Computed values

* CsAlSb4Si2Se12 (space group P-42c, no. 112): r²SCAN+rVV10 volume 29.3 Å³ per atom
* MnTcSi14N32 (space group P-1): DFT (r2SCAN) volume 7.5 Å³ per atom
* CuNiVO4 (space group P4_122, no. 91): r²SCAN+U volume 10.2 Å³ per atom
* Cs2VSe3 (space group C2/m): r²SCAN+rVV10 volume 36.5 Å³ per atom
* HfV11O30 (space group Pm, no. 6): r²SCAN+U volume 12.8 Å³ per atom
* PdSiTe2 (space group I-42d, no. 122): DFT (r2SCAN) volume 27.5 Å³ per atom
* AgCuReCl6 (space group R3, no. 146): r²SCAN+rVV10 volume 21.9 Å³ per atom
* Zr4Pt13Au3 (space group P-3m1, no. 164): DFT (PBEsol) volume 16.1 Å³ per atom
* MgBeH4 (space group Pnma, no. 62): DFT (r2SCAN) volume 9.1 Å³ per atom
* Na2(NO2)(NO3) (space group C2, no. 5), no spin: DFT (r2SCAN) volume 12.4 Å³ per atom
* Cu2HgSnTe4 (space group Cmcm, no. 63): r²SCAN+rVV10 volume 31.3 Å³ per atom
* Na14Cd3Sb4O20 (space group P1, no. 1): DFT (r2SCAN) volume 12.3 Å³ per atom
* Sc5Zr11HgB30Bi (space group P3m1, no. 156): DFT (r2SCAN) volume 11.1 Å³ per atom
* CsPt8Si8 (space group C2/m): DFT (r2SCAN) volume 19.2 Å³ per atom
* Rh2SnTe (space group Pmn2_1, no. 31): r²SCAN+rVV10 volume 18.6 Å³ per atom
* GeNb3S6 (space group P6_3/mcm, no. 193): DFT (r2SCAN) volume 19.8 Å³ per atom; vs measured: volume 19.47 Å³/atom (diffraction)
* Tm2V2O7 (space group P-1, no. 2): r²SCAN+U volume 14.0 Å³ per atom
* Y4SiTe3 (space group Cmmm, no. 65): DFT (r2SCAN) volume 28.5 Å³ per atom
* Ti5Ta2Si2N10 (space group R-3m, no. 166): DFT (r2SCAN) volume 10.1 Å³ per atom
* CuInZr2S6 (space group P-1, no. 2): r²SCANh volume 22.1 Å³ per atom
* Zn5Te4S (space group R3m): HSEsol volume 26.2 Å³ per atom
* In2Ti4N3 (space group R-3m, no. 166): DFT (r2SCAN) volume 13.2 Å³ per atom
* Mg5FeO6 (space group C2/m, no. 12): r²SCAN+U volume 9.5 Å³ per atom
* Li2PdSn (space group F-43m): r²SCAN+rVV10 volume 15.7 Å³ per atom
* BaAl3Si (space group P4/nmm, no. 129): DFT (r2SCAN) volume 22.5 Å³ per atom
* W4GeSi5 (space group Pmma): DFT (r2SCAN) volume 13.9 Å³ per atom
* Ba2ScMoO6 (space group I4/mmm, no. 139): r²SCAN+U volume 13.8 Å³ per atom
* Tl3YO6 (space group Ia-3, no. 206): hybrid DFT (HSE06) volume 14.8 Å³ per atom
* Na18LiSr2Mg19RhBi19 (space group P1, no. 1): r²SCAN+rVV10 volume 28.3 Å³ per atom
* LaYAl2O6 (space group Pbcm, no. 57): DFT (r2SCAN) volume 10.6 Å³ per atom
* La3As2Se (space group Immm, no. 71): DFT (r2SCAN) volume 29.3 Å³ per atom
* BeB12H12 (space group P6_2, no. 171): DFT (r2SCAN) volume 8.6 Å³ per atom